{"formula": "Rb2PdH6", "sg": "Fm-3m, no. 225", "case": "+1% biaxial strain parallel to (001), zero out-of-plane strain", "xc": "PBEsol", "calculated band gap [eV]": 3.4}
{"formula": "MoCo3Pt2Ni2", "sg": "P-4m2, no. 115", "case": "P = 4 GPa", "xc": "TM", "calculated band gap [eV]": 0.0}
{"formula": "cubic tungstia", "case": "+3% shear, axes [110] and [001]", "xc": "r2SCAN0", "calculated band gap [eV]": 2.6, "measured": "unstrained WO3 (P21/c): band gap = 2.7 eV (indirect)"}
{"formula": "BaAl2PbO6", "sg": "R-3, no. 148", "xc": "DD-r2SCANH", "calculated band gap [eV]": 5.5}
{"formula": "Hf5NbAl2C4", "sg": "P3m1, no. 156", "case": "lattice fixed to that of Ti5NbAl2C4", "xc": "PBEsol", "calculated band gap [eV]": 0.0}
{"formula": "CsMg3ZnPAs2", "sg": "Pmm2, no. 25", "case": "-1.5% biaxial strain parallel to (010), zero out-of-plane strain", "xc": "vdW-DF3-opt2", "calculated band gap [eV]": 0.9}
{"formula": "RhCu4Al5", "sg": "C2/m, no. 12", "case": "under biaxial strain of +1.5% in the (010) plane", "xc": "r2SCAN+rVV10", "calculated band gap [eV]": 0.0}
{"formula": "HfZr2PtTe8", "sg": "P2/m, no. 10", "xc": "rev-vdW-DF2", "calculated band gap [eV]": 0.0}
{"formula": "strontium zincate (SrZnO2)", "sg": "R-3m, no. 166", "case": "under biaxial strain of -1% in the (10-10) plane", "xc": "DSH", "calculated band gap [eV]": 5.3, "measured": "SrZnO2 (Pnma): band gap = 3.95 eV (nanostructure, optical absorption edge)"}
{"formula": "Y6As2P3Te", "sg": "C2/m", "xc": "PBEsol", "calculated band gap [eV]": 0.0}
{"formula": "In2O3", "sg": "Cmc21", "case": "+3% biaxial strain in the (001) plane", "xc": "r²SCAN", "calculated band gap [eV]": 1.5, "measured": "unstrained In2O3 (cubic, Ia-3): band gap = 2.6 eV (indirect, forbidden)"}
{"formula": "tetragonal potassium metaniobate", "case": "+3.6% shear, axes [110] and [001]", "xc": "r2SCAN0", "calculated band gap [eV]": 4.4}
{"formula": "Au3BiO6", "sg": "Cmmm", "case": "on the lattice of Cu3BiO6", "xc": "HSE06", "calculated band gap [eV]": 0.0}
{"formula": "ditantalum pentoxide (Ta2O5)", "sg": "Pmmn, no. 59", "case": "+0.5% uniaxial deformation along [100]", "xc": "EV93", "calculated band gap [eV]": 2.5, "measured": "unstrained Ta2O5 (phase not stated): band gap = 4.0 eV"}
{"formula": "Ba2LaNbO6", "sg": "C2/m, no. 12", "case": "-3% uniaxial deformation along [010]", "xc": "B1WC", "calculated band gap [eV]": 4.5}
{"formula": "Rb2TeBr2Cl2I2", "sg": "C2/m", "case": "-4.5% uniaxial strain along [010]", "xc": "HSE06", "calculated band gap [eV]": 2.5}
{"formula": "Li5HCl4", "sg": "I4/mmm, no. 139", "xc": "HSE06", "calculated band gap [eV]": 5.8}
{"formula": "carbon bisulfide (CS2)", "sg": "Pnma, no. 62", "xc": "r2SCAN+D3(BJ)", "calculated band gap [eV]": 3.1}
{"formula": "FeAl2", "sg": "Fddd, no. 70", "xc": "optB88-vdW", "calculated band gap [eV]": 0.2}
{"formula": "Bi3SbTe6", "sg": "R-3m, no. 166", "case": "P = 4 GPa", "xc": "HSE06", "calculated band gap [eV]": 0.5}
{"formula": "C12H11Cl3CoN6", "sg": "P-1, no. 2", "xc": "OFR2", "calculated band gap [eV]": 1.7}
{"formula": "Sn9Si7", "sg": "P3m1", "xc": "HSEsol", "calculated band gap [eV]": 0.0}
{"formula": "NiAgSn6", "sg": "P-3, no. 147", "xc": "MVS", "calculated band gap [eV]": 0.0}
{"formula": "Ag4CuIn3", "sg": "P3m1", "case": "+1.6% biaxial strain in the (11-20) plane, other dimensions held", "xc": "r²SCAN", "calculated band gap [eV]": 0.0}